Calculated properties

As measured, CoPt (P4/mmm) has a net moment of 1.2 μB/atom. At the WC level, fct CoPt shows a magnetic moment of 1.09 μB/atom.